Computed values

| Formula | Symmetry | System | observed | Theory | Result |
|---|---|---|---|---|---|
| SiSn | I-4 | +1.6% biaxial strain in the (001) plane, other dimensions held | - | HSE06 hybrid DFT | calculated lowest direct bandgap 1.194 eV; E_strained − E_unstrained 6.275 meV atom⁻¹; mean in-plane normal stress in the tension-positive convention 2.257 GPa |
| magnesium germanium nitride (MgGeN2) | R-3m | - | MgGeN2 (Pna21): band gap = 4.28 eV (film, optical transmittance) | TM | calculated lowest direct bandgap 3.074 eV |
| Mo3WSe3Te5 | P3m1 | -1.5% biaxial strain in the (0001) plane | - | HSE03 | calculated lowest direct bandgap 1.192 eV |
| Cs2Rb2HgSb2 | R-3m | - | - | AM05 | calculated lowest direct bandgap 1.087 eV |